WMo2S6 in P3m1, +2% uniaxial strain along [11-20]
functional: DFT (PBEsol)
remark: doubtful
me*: 0.65 m0

Ni2VSi in Pmm2
functional: PET-OMat-S (machine-learned potential)
min. optical phonon freq. at Γ (imag. as negative): 136.0 1/cm

MgSnO2 in P4/nmm
functional: rev-vdW-DF2
volume: 17.4 A^3/atom

InGaAlP3 in Imm2
functional: MACE-MPA-0+D3(BJ) (machine-learned potential)
volume: 22.0 A^3/atom

ordered Ta0.5Nb0.5N in P3m1
functional: DFT (PBE)
DOS within ~0.2 eV of EF: 0.251 states/eV per atom
mean magnitude of the group velocity on the Fermi surface: 3.506 10⁵ m/s

strontium acetylide-II in C2/c
functional: MACE-MPA-0 (machine-learned potential)
G_Hill: 18.92 GPa
Young's modulus (Voigt–Reuss–Hill average): 50.86 GPa

beta-brass (CuZn), (110) in-plane biaxial strain of -3.6%, no out-of-plane cell relaxation
functional: DFT (r2SCAN)
average nearest-neighbour interatomic distance: 2.440 Å
min. Cu–1NN distance: 2.440 Å
largest Cu–ligand distance in the first coordination shell: 2.501 Å

TaVO5 in Cmcm, at 2 GPa
functional: DFT (r2SCAN)
volume: 15.4 A^3/atom
experiment: TaVO5 (Pnma) at ambient pressure: volume = 16.19 Å³/atom (diffraction)

CuAl3 in Pm-3m
functional: SCAN
volume: 14.7 A^3/atom

KBaFe4As4 in C2/m, under biaxial strain of +0.75% in the (100) plane
functional: DFT (PBEsol)
DOS within ~0.2 eV of EF: 0.810 states/eV per atom
DOS spin polarization near EF: -36.05 %
largest local spin magnetic moment μ_spin: 1.077 Bohr magnetons
ΔE vs. the undeformed cell: 0.735 meV atom⁻¹
average of the two in-plane principal stresses (tension taken as positive): 0.725 GPa

TaW2S5Se, 2D sheet
functional: vdW-DF-cx
remark: doubtful
vacuum work function: 5.86 eV

CsCdCl3 (cesium cadmium trichloride) in R-3m
functional: SevenNet-0 (machine-learned potential)
volume: 32.0 A^3/atom
experiment: CsCdCl3 (P63/mmc): volume = 29.21 Å³/atom (diffraction)

ordered Sc0.75Al0.25N in Cmmm, under biaxial strain of +0.8% in the (001) plane
functional: PET-OMAD-S (machine-learned potential)
volume: 10.6 A^3/atom

CdSe (cadmium(II) selenide) in Fm-3m
functional: DFT (PBEsol)
volume: 22.4 A^3/atom
experiment: CdSe (P63mc): volume = 28.05 Å³/atom (diffraction)

K2As2SnS6 in P-3, uniaxial [11-20] strain of -0.75%
functional: DFT (PBE)
ΔE vs. the undeformed cell: 0.251 meV atom⁻¹
uniaxial stress (tension positive): -0.400 GPa

ordered Bi2S1.5Te1.5 in R3m, uniaxial [1-100] strain of +1%
functional: DFT (LDA)
remark: doubtful: the gap is so narrow that the bands may be inverted
mh* (harmonic average over directions): 0.323 m0

ordered HfSiSe0.5S0.5 in P4mm
functional: DFT (PBE)
volume: 17.6 A^3/atom

SnBi2Te4, 2D sheet
functional: hybrid DFT (HSE06)
computed Eg: 1.10 eV

Ru2IrNi in P3m1
functional: WC
DOS within ~0.2 eV of EF: 1.001 states/eV per atom

SrZn2Sb2 in P-3m1
functional: LAK
remark: doubtful: so small a gap may close between the k-points
computed Eg: 0.02 eV
experiment: band gap = 0.27 eV (polycrystal, thermal gap from the Seebeck maximum)

alpha-trisilicon tetranitride in P31c
functional: DFT (LDA)
volume: 10.3 A^3/atom
experiment: volume = 10.49 Å³/atom (diffraction)

Pb2MgIrO6 in Fm-3m
functional: MACE-MPA-0 (machine-learned potential)
min. optical phonon freq. at Γ (imag. as negative): -162.2 1/cm

Ba2Hf2SiCl5 in Immm
functional: DFT (PBEsol)
DOS within ~0.2 eV of EF: 0.268 states/eV per atom

MnFe2Ni9 in P-3m1
functional: DFT (PBEsol)
volume: 10.7 A^3/atom